* Ir2Hf (Pnma): r2SCAN meta-GGA density 19.45 g/cc, energy above the convex hull of competing phases 64 meV/atom, E_coh per atom 7.72 eV atom⁻¹, DOS at the Fermi level 0.56 per eV per atom
* UIn2Ba3O9 (P-3m1): HSE06 hybrid DFT E_g^HSE06 3.22 eV
* LiCaBi (P4/nmm): r2SCAN+rVV10 net magnetic moment μ 0.00 μ_B/atom
* OsRbCl6 (C2/c): r2SCAN+rVV10 net magnetic moment μ 0.00 μ_B/atom
* Ga4Ti2Zr (I4/mmm): r2SCAN meta-GGA density 6.68 g/cc, energy above the convex hull of competing phases -6 meV/atom, E_coh per atom 4.36 eV atom⁻¹, DOS at the Fermi level 0.62 per eV per atom
* HfPdSe2 (P-3m1): HSEsol density 9.64 g/cc, energy above the convex hull of competing phases 180 meV/atom
* AuPd3BaSi (Cmcm): the learned potential PET-MAD, at its own relaxed structure and not DFT's MLIP-relaxed volume 19.27 Å^3/atom, MLIP formation energy (MLIP-relaxed structures) -0.629 eV atom⁻¹, MLIP energy above competing phases (MLIP-relaxed structures) 96 meV/atom
* Ni6B2P (P-62m): r2SCAN meta-GGA cell volume per atom 9.4 Å^3/atom
* V2Ni21B6 (Fm-3m): r2SCAN meta-GGA density 8.40 g/cc, energy above the convex hull of competing phases 6 meV/atom, E_coh per atom 5.24 eV atom⁻¹, DOS at the Fermi level 0.71 per eV per atom
* TaCs3S4 (I-43m): GGA-PBE cell volume per atom 39.0 Å^3/atom; vs observed: TaCs3S4 (Pnma): volume 35.46 Å³/atom (153 K, diffraction)
* Ni2PbBaO6 (P312): r2SCAN meta-GGA computed minimum vertical gap between the valence and conduction bands 1.02 eV
* Na2CuAs (Cmcm): r2SCAN+rVV10 cell volume per atom 20.4 Å^3/atom
* PbTlRbS2 (P21/m): r2SCAN+rVV10 density 6.00 g/cc, E_coh per atom 3.30 eV atom⁻¹
* Mn2NaCsAs2 (P4mm): r2SCAN meta-GGA density 4.28 g/cc, energy above the convex hull of competing phases 23 meV/atom, E_coh per atom 2.97 eV atom⁻¹
* trigonal Rb2GeF6: GGA-PBE cell volume per atom 17.1 Å^3/atom; vs observed: volume 15.61 Å³/atom (diffraction)
* FeAsO4 (P3121): r2SCAN+U density 3.66 g/cc, energy above the convex hull of competing phases 24 meV/atom; vs observed: FeAsO4 (monoclinic, P21/c): density 4.32 g/cm³ (single crystal, specific gravity)
* omega-Hf: r2SCAN meta-GGA computed energy gap 0.00 eV; vs observed: Hf (phase not stated): band gap 0 eV (a metal, no gap)
* Si9H (R-3m): GGA-PBE cell volume per atom 20.4 Å^3/atom
* LuNiO3 (P-1): r2SCAN+U E_f -2.37 eV atom⁻¹
* TlNaCs2H6 (Fm-3m): HSE06 hybrid DFT computed energy gap 1.06 eV
* BiAuRb2 (Cmcm): r2SCAN+rVV10 cell volume per atom 38.2 Å^3/atom
* TlPtF6 (R-3): r2SCAN meta-GGA density 8.08 g/cc, energy above the convex hull of competing phases 29 meV/atom, E_coh per atom 3.32 eV atom⁻¹, DOS at the Fermi level 0.26 per eV per atom
* FeH(OH)F2·H2O (C2/m): r2SCAN+rVV10 cell volume per atom 8.2 Å^3/atom
* TiZrGe (I4/mmm): r2SCAN meta-GGA density 6.41 g/cc, E_coh per atom 5.58 eV atom⁻¹, DOS at the Fermi level 0.45 per eV per atom
* CaKCl3 (R-3): r2SCAN+rVV10 cell volume per atom 30.2 Å^3/atom
* BeH2P2O5 (I213): r2SCAN+rVV10 cell volume per atom 25.1 Å^3/atom
* ordered Mg0.5Cd0.5Se (Pmc21): HSE06 hybrid DFT computed minimum vertical gap between the valence and conduction bands 2.57 eV
* TiRbSe2 (R-3m): GGA-PBE density 4.70 g/cc, E_coh per atom 3.98 eV atom⁻¹, DOS at the Fermi level 0.35 per eV per atom
* Y3Mn3Ga2Si (P-62m): r2SCAN meta-GGA density 5.49 g/cc, energy above the convex hull of competing phases 26 meV/atom, E_coh per atom 4.14 eV atom⁻¹, DOS at the Fermi level 0.46 per eV per atom
* cubic perovskite URbO3: GGA-PBE net magnetic moment μ 0.00 μ_B/atom
* Ba3ZnTa2O9 (P63/mmc): r2SCANh cell volume per atom 14.3 Å^3/atom
* Ti6Nb7Mo3Cu2 (P4mm): r2SCAN meta-GGA computed energy gap 0.00 eV